formula, space group, system, measured, theory, calculated band gap [eV]
Nb1 O6 Pb2 Sc1, P4/mmm, fixed LuPb2NbO6 cell, "unstrained Nb1 O6 Pb2 Sc1 (alloy, Pm-3m): band gap = 3.2 eV (optical absorption edge)", r²SCAN, 1.84
K2NiAs2, Cmcm, -, -, HSEsol, 1.37